First-principles data

At the DD-PBE0 level, CClN (space group I4mm) (at 4.5 GPa) shows a calculated energy gap of 7.82 eV.
According to PBEsol+DMFT, intermetallic FePd4Ni4 (space group I4/mmm) has a max. long-lived d moment (PM state) of 2.872 Bohr magnetons and a max. instantaneous d moment of 3.001 Bohr magnetons.
According to hybrid DFT (HSE06), YbMn2Pb2 (space group I4/mmm) (remark: not the ground state; 4f levels left out) has a calculated energy gap of 0.00 eV.
According to DFT (r2SCAN), intermetallic NiIrCu6 (space group P4/mmm) has a mean density of states in a window of roughly ±0.2 eV centred on EF of 0.700 states/eV per atom.
According to DFT (r2SCAN), barium zinc arsenide (BaZn2As2) (space group P-3m1) (-2% biaxial strain in the (0001) plane) has an onset energy of strong light absorption (abs. coeff. 10/μm) of 1.673 eV, a reflectivity R(λ = 589 nm) of 39.64 %, a refractive index n (λ = 589 nm) of 4.002, an imaginary part of the refractive index at 589 nm of 1.226, a refractive index n (λ = 193 nm) of 1.225 and an imaginary part of the refractive index at 193 nm of 2.373.
At the rVV10 level, MoVSeTe3 (space group P3m1) shows a mean density of states in a window of roughly ±0.4 eV centred on EF of 0.427 states/eV per atom, a degree of spin polarisation around EF of -13.24 % and a largest local magnetic moment (spin contribution) of 0.916 Bohr magnetons.
According to DFT (r2SCAN), intermetallic HfNiGa (space group P-62m) (-1.5% biaxial strain in the (0001) plane) has a V/N of 15.0 Å³/atom.
At the MACE-MPA-0 (machine-learned potential) level, Y4SeTe2 (space group R-3m) (remark: without LO-TO splitting) shows a highest-frequency Γ mode without LO–TO splitting of 181 1/cm.
At the N12 level, intermetallic Cu4Ag2Al9 (space group C2/m) (-0.75% uniaxial strain along [010]) shows a mean density of states in a window of roughly ±0.4 eV centred on EF of 0.332 states/eV per atom, a strain energy of 0.467 meV atom⁻¹ and an applied uniaxial stress (σ > 0 for tension) of -1.126 GPa.
According to AM05, cobalt oxide (CoO) (space group P63mc) (remark: not the ground state) has a calculated energy gap of 0.00 eV.
At the v2-sregTM level, RhNi7 (space group Fm-3m) shows a mean density of states in a window of roughly ±0.2 eV centred on EF of 1.327 states/eV per atom, a degree of spin polarisation around EF of -68.48 % and a largest local magnetic moment (spin contribution) of 0.819 Bohr magnetons.
At the HSE06+D3 level, C10H5F5Fe (space group P21/m) (at 2 GPa) (remark: doubtful: two programs disagree under rVV10) shows a length of lattice vector c of 6.951 Å and a dilatation ΔV/V of -11.35 %. Experiment gives C10H5F5Fe (P21/m) a = 6.632, b = 10.479, c = 7.011 Å (single crystal, 100 K, single-crystal X-ray diffraction, on the paper's own axes).
According to hybrid DFT (HSE06), tantalum titanium phosphide (TaTi3P2) (space group I4mm) has an elastic stiffness constant C44 of 99.98 GPa, a Poisson's ratio (Voigt–Reuss–Hill average) of 0.268, a polycrystalline longitudinal sound velocity of 6.700 km/s, a transverse elastic wave velocity in the polycrystal of 3.769 km/s and a Debye temperature derived from elastic moduli of 510.7 K.
At the MVS level, intermetallic CoCu (space group P-3m1) (at 10 GPa) shows a net magnetic moment μ of 0.88 μB per atom.
At the DFT (r2SCAN) level, CsLiHgF6 (space group P-31c) shows a lattice parameter a of 5.422 Å, a length of lattice vector c of 13.14 Å, a crystal density of 4.511 g cm⁻³ and a ⟨dNN⟩ of 2.128 Å.
According to hybrid DFT (HSE06), beryllium lead sulfide (BePb3S4) (space group R-3m) has a calculated energy gap of 0.00 eV.
According to DFT (PBEsol), 2H-CuGaO2 (space group P63/mmc) (-1% uniaxial strain along [0001]) has an average transverse strain of 0.337 %.
According to MACE-MPA-0 (machine-learned potential), Cd2SnGeP3As (space group Pm) has a V/N of 25.9 Å³/atom.
At the DFT (PBEsol) level, GaAl3P2Sb2 (space group Amm2) (-3% uniaxial strain along [001]) shows a me* of 0.14 m_0.
According to SevenNet-l3i5 (machine-learned potential), calcium copper oxide (CaCuO2) (space group Cmmm) has a V/N of 12.1 Å³/atom.
At the rSCAN level, ordered MgMnS1.5Se0.5 (space group R3m) (remark: not the ground state) shows a net magnetic moment μ of 1.25 μB per atom.
According to MEAM (force field), R-phase NiTi (space group P-3) (-2% biaxial strain in the (0001) plane) has a strain energy of 8.043 meV atom⁻¹ and an average in-plane normal stress (+ tensile, − compressive) of -4.682 GPa.
At the DFT (r2SCAN) level, intermetallic Nb5Sn (space group Cmmm) shows a V/N of 18.5 Å³/atom.
At the MS1 level, NiAs-type ScTe (space group P63/mmc) (-2.4% uniaxial strain along [11-20], other dimensions held) (remark: doubtful) shows a mean Fermi velocity ⟨vF⟩ of 3.382 10⁵ m/s.
At the EAM (force field) level, intermetallic CoNiCu6 (space group Cmmm) (remark: without LO-TO splitting) shows a highest-frequency Γ mode without LO–TO splitting of 265 1/cm.
According to DFT (r2SCAN), sodium molybdenum indium fluoride (NaMoIn2F6) (space group I4/mmm) has a net magnetic moment μ of 0.30 μB per atom.
According to DFT-LDA, titanium tantalum germanide (Ti4TaGe5) (space group P4/mmm) has a V/N of 15.3 Å³/atom.
According to DFT (r2SCAN), intermetallic Ta4Ag (space group I4/m) has a mean density of states in a window of roughly ±0.2 eV centred on EF of 0.783 states/eV per atom, a G_VRH of 57.30 GPa, a Young's modulus E in the Hill approximation of 155.7 GPa, an elastic stiffness constant C11 of 253.6 GPa, an elastic stiffness constant C12 of 124.7 GPa and an elastic stiffness constant C13 of 163.2 GPa.
At the DFT (r2SCAN) level, ε-CoSi (+1% uniaxial strain along [111]) shows a lattice parameter a of 4.390 Å, a crystal density of 6.832 g cm⁻³, a ⟨dNN⟩ of 2.296 Å, a distance from silicon to the closest atom in its first coordination shell of 2.291 Å, a longest Si–neighbour distance in the first coordination sphere of 2.736 Å and an average transverse strain of -0.266 %. As measured, unstrained CoSi (cubic chiral CoSi (B20), P213) has a = 4.438 Å. As measured, unstrained CoSi (cubic, P213) has a density of 6.65 g/cm³.
According to DFT (r2SCAN), HfPdNiAl (space group F-43m) has a mean density of states in a window of roughly ±0.2 eV centred on EF of 0.614 states/eV per atom, a mean Fermi velocity ⟨vF⟩ of 4.395 10⁵ m/s and a structural energy difference relative to the P-3m1 form of 32.54 meV atom⁻¹.
At the SevenNet-0 (machine-learned potential) level, Ni2MoTe6 (space group C2/m) (remark: not the ground state; doubtful: it includes the strain energy of another functional's geometry) shows a formation energy from the elements of -0.20 eV atom⁻¹.
According to WC, LaCd2SiN (space group Cmcm) (remark: doubtful: it includes the strain energy of another functional's geometry) has a formation energy from the elements of -0.36 eV atom⁻¹.